Calculated properties

ordered Hf0.5Ti0.5Rh3 (P4/mmm, tetragonal), (001) plane strained biaxially by +2.4%
functional: PET-MAD-S 1.6 (machine-learned potential)
atomic volume: 14.8 Å³/atom

Mo3S4 (R-3), at 3 GPa
functional: DFT-r2SCAN
atomic volume: 18.6 Å³/atom
experiment: Mo3S4 (R-3) at ambient pressure: volume 18.99 Å³/atom (diffraction)